Computed values

r2SCAN gives La2MgBe2Si2O10 (space group P21/c) a volume per atom of 11.2 Å³/atom.
r2SCAN+U gives Sr2CrOsO6 (space group P4/mcc) a volume per atom of 11.9 Å³/atom.
r2SCAN predicts that LiHf3H8 (space group Pm-3m) has a volume per atom of 8.4 Å³/atom.
r2SCAN gives diphosphorus tetroxide (space group C2/c) a volume per atom of 14.4 Å³/atom.
r2SCAN predicts that YAcO2Cl2 (space group Pmma) has a volume per atom of 19.5 Å³/atom.
r2SCAN gives Cu2NiO4 (space group P2/m) a volume per atom of 11.2 Å³/atom.
PBE predicts that Pt9B (space group R3m) has a volume per atom of 14.8 Å³/atom.
HSE06 gives BaDy2PdO5 (space group P4/mbm) a volume per atom of 13.7 Å³/atom. As measured, it has a volume of 13.93 Å³/atom (diffraction).
r2SCAN predicts that LiCu2F4 (space group C2/m) has a volume per atom of 11.2 Å³/atom.
PBE predicts that KBa2O (space group Cmme) has a volume per atom of 54.9 Å³/atom.
HSEsol predicts that Mg3CdS4 (space group Pm) has a volume per atom of 22.9 Å³/atom.
PBEsol predicts that Cs4Cu2O3 (space group Imm2) has a volume per atom of 27.2 Å³/atom.
r2SCAN gives LiZrAu2Sn2 (space group I-42d) a volume per atom of 22.1 Å³/atom.
r2SCAN+rVV10 predicts that RhI2Cl (space group C2/m) has a volume per atom of 29.6 Å³/atom.
r2SCAN predicts that SrZnGe (space group P-6m2) has a volume per atom of 24.7 Å³/atom.
r2SCAN+D4 gives Si2H5Cl2 (space group P1) a volume per atom of 17.9 Å³/atom.
r2SCAN+U predicts that RbPdCrF6 (space group Pmmm) has a volume per atom of 15.4 Å³/atom.
r2SCAN gives SmCd2Ga2 (space group Imma) a volume per atom of 21.2 Å³/atom.
PBE predicts that HfV2 (space group P6/mmm) has a volume per atom of 16.9 Å³/atom. In the lab, HfV2 (Fd-3m) shows a volume of 16.80 Å³/atom (diffraction).
r2SCAN gives K3Mn2P2F (space group P4/nmm) a volume per atom of 22.2 Å³/atom.
r2SCAN+rVV10 predicts that Be2TeSe (space group I-42d) has a volume per atom of 19.6 Å³/atom.
HSE06 predicts that lithium beryllium phosphate (space group I-4) has a volume per atom of 9.9 Å³/atom.
r2SCAN gives KCu(NO3)2 (space group R-3) a volume per atom of 12.8 Å³/atom.
HSE06 gives TlPdSb2O8 (space group Immm) a volume per atom of 12.4 Å³/atom.
r2SCAN+rVV10 gives Y4Bi2Te3 (space group R-3m) a volume per atom of 33.6 Å³/atom.
r2SCAN predicts that LiAl3P2S2 (space group F-43m) has a volume per atom of 19.9 Å³/atom.
r2SCAN gives YbNiB4 (space group Pbam) a volume per atom of 9.3 Å³/atom. Measurements on it find a volume of 9.40 Å³/atom (295 K, diffraction).
r2SCAN gives CaCeTa2O8 (space group P2) (NSP calculation) a volume per atom of 12.7 Å³/atom.
PBE predicts that KCuMn2S3 (space group Fmmm) has a volume per atom of 22.1 Å³/atom.
r2SCAN gives Pb2CdF6 (space group Immm) a volume per atom of 15.8 Å³/atom.
r2SCAN+rVV10 predicts that barium hexafluorophosphate (space group P-42_1m) has a volume per atom of 14.2 Å³/atom.
r2SCAN predicts that K2CoMnF6 (space group Fm-3m) has a volume per atom of 13.9 Å³/atom.